crystal; space group; expt.; functional; remark; E_f [eV atom⁻¹]
CsVSe3; C2221; -; HSE; -; -0.95
MgTaN2; I41/amd; -; optB86b-vdW; -; -1.32
PbB2HfO6; R-3; -; DFT-LDA; -; -2.90
ZrSnTe4; P2/m; -; r²SCAN+D3(BJ); -; -0.56
K2ZrTaO6; Fm-3m; -; HSE; -; -2.56
ordered Mg0.5Cd0.25Zn0.25S; R3m; -; HSE; -; -1.11
Rb3K2AgBiSb; R3m; -; DFT-LDA; -; -0.42
Ti5Ag3; P-4m2; -; HSE; doubtful: it includes the strain energy of another functional's geometry; 0.11
BeCd2Te3; P3m1; -; PET-OMat-S (machine-learned potential); -; -0.35
MgCd2O3; Immm; -; GGA-PBEsol; -; -1.60
GaAlSe3; Cc; -; GGA-PBEsol; -; -0.68
Pt3Pd3Ag3In2Si; Cmm2; -; PET-OMat-S (machine-learned potential); -; -0.30
Ti2S3Te; P3m1; -; HSE; doubtful: it includes the strain energy of another functional's geometry; -1.29
TiRhAs; P-62m; -; HSE; -; -1.05
PtZn3; P63/mmc; -; r²SCAN; -; -0.40
Mg4Bi2O; I4/mmm; -; r²SCAN+rVV10; -; -0.98
TaNiCo4; F-43m; -; RPA@PBEsol; doubtful: it includes the strain energy of another functional's geometry; -0.04
Ta2Nb5; I4/mmm; -; r²SCAN+D3(BJ)-ATM; -; 0.00
NbPd; P4/mmm; -; RPA@r²SCAN; -; -0.34
Hf3TiN; Pm-3m; -; r²SCAN; -; -0.77
Ti3Cu2Zn; P4/mmm; -; LAK; doubtful: it includes the strain energy of another functional's geometry; -0.09
WSe2; P63mc; WSe2 (P63/mmc): formation enthalpy = -190 kJ/mol, or -0.64 eV per atom (at 298 K); r²SCAN+D3(BJ)-ATM; -; -0.62
Pb7S2Se2Te3; R-3m; -; PET-OMat-S (machine-learned potential); -; -0.48
Li2CdI4; P-42m; -; GGA-PBEsol; -; -1.11
LiHgBiF6; P3; -; vdW-DF3-opt1; -; -2.31
NaTlBa2Br6; R3; -; LAK; doubtful: it includes the strain energy of another functional's geometry; -2.18
zircon-type LaVO4; -; -; TM; -; -3.08
Hg3Sn2Se4Te; R3m; -; vdW-DF3-opt2; doubtful: it includes the strain energy of another functional's geometry; -0.23
In2Ga2BAs5; I-4m2; -; r²SCAN; -; -0.18
ScCuO2; P-421m; -; optB88-vdW; -; -2.42
Cu3PS4; P-43m; -; vdW-DF3-opt1; -; -0.35
CuSn3O4; Amm2; -; r²SCAN; doubtful: it includes the strain energy of another functional's geometry; -1.20